Simulation summary

PBEsol run on rock-salt ScN in Fm-3m finished: K_0 = 214 GPa [observed: bulk modulus = 221 GPa (powder, synchrotron XRD in a diamond anvil cell to 53.9 GPa)]
PET-OMat-S (machine-learned potential) run on WGe2SiO8 in C2, #5 finished: K_0 = 10 GPa
rigid-ion Morse (force field) run on Sn2ZnMgO6 in R3, #146 finished: K_0 = 149 GPa
WC run on Cd2HgSeTe2 in I-4m2, #119 finished: K_0 = 51 GPa
EDIP (force field) run on 3C-SiC in F-43m finished: K_0 = 226 GPa [observed: bulk modulus = 227 GPa (3C, Raman)]
r2SCAN run on ThSb2 (thorium diantimonide) in P4/nmm, #129 finished: K_0 = 77 GPa
PET-OMat-S (machine-learned potential) run on ScInN2 in P3m1, #156 finished: K_0 = 122 GPa
SevenNet-0 (machine-learned potential) run on W2TaMo in P4/mmm, #123 finished: K_0 = 281 GPa
AM05 run on cubic niobium mononitride finished: K_0 = 335 GPa [observed: bulk modulus = 319 GPa (on a polycrystal)]
LDA run on anti-Ruddlesden-Popper Ca4P2O, on the lattice of Ca4As2O finished: K_0 = 59 GPa
MACE-MPA-0 (machine-learned potential) run on Al2CdMgSc2O8 in Pm, #6 finished: K_0 = 157 GPa
MACE-MPA-0 (machine-learned potential) run on rutile VO2 in P42/mnm finished: K_0 = 209 GPa [observed: VO2 (monoclinic M1, P21/c): bulk modulus = 213 GPa (300 K, high-pressure powder XRD)]
Stillinger-Weber (force field) run on Zn3HgSe2Te2 in Pm, #6 finished: K_0 = 65 GPa
MACE-MPA-0 (machine-learned potential) run on AuAgZn2 in Fm-3m finished: K_0 = 103 GPa
PET-OMat-S (machine-learned potential) run on CdSe (cadmium selenide) in P63/mmc, #194 finished: K_0 = 60 GPa [observed: CdSe (P63mc): bulk modulus = 54 GPa (polycrystal, 298 K)]
MACE-MPA-0 (machine-learned potential) run on TaAs (tantalum arsenide) in I41md, #109 finished: K_0 = 200 GPa
PBEsol run on Zn3CdS3Se in Pm, #6 finished: K_0 = 70 GPa
PBEsol run on Al3PAs2 in I-4m2, #119 finished: K_0 = 77 GPa
PBEsol run on wurtzite ZnO in P63mc finished: K_0 = 145 GPa [observed: bulk modulus = 144 GPa]
PET-MAD-S 1.6 (machine-learned potential) run on Zn2SeTe in P3m1, #156 finished: K_0 = 53 GPa
EAM (force field) run on NiCoFe in I4mm, #107 finished: K_0 = 155 GPa [observed: NiCoFe (alloy, Fm-3m): bulk modulus = 177 GPa (from single-crystal sound velocities)]
PBE run on AlP (aluminium phosphide) in R-3m, #166 finished: K_0 = 74 GPa [observed: AlP (F-43m): bulk modulus = 95 GPa]
PBE+D3(BJ) run on PtPb2 in P-3m1 finished: K_0 = 51 GPa
LDA+U run on rutile (titania) finished: K_0 = 241 GPa [observed: bulk modulus = 210 GPa (rutile, 298 K)]
EAM (force field) run on L12 PdNi3 finished: K_0 = 157 GPa
PET-MAD-S 1.6 (machine-learned potential) run on Al2GaSbAs2 in P3m1, #156 finished: K_0 = 60 GPa
LDA run on cubic barium chloride finished: K_0 = 40 GPa [observed: BaCl2 (Pnma): bulk modulus = 47.2 GPa]
PBEsol run on MoHfN2 in P-6m2, #187 finished: K_0 = 315 GPa
GFN1-xTB (tight binding) run on PbSi3C4 in Pmm2, #25 finished: K_0 = 178 GPa
PBE run on rhombohedral antimony in R-3m, #166 finished: K_0 = 34 GPa [observed: bulk modulus = 40.4 GPa (trigonal, single crystal, 295 K, Reuss value from single-crystal elastic constants)]
PBE+D3 run on Zn3SeTe2 in P3m1, #156 finished: K_0 = 52 GPa
MACE-MPA-0 (machine-learned potential) run on PbYPTe in P4/mmm, #123 finished: K_0 = 54 GPa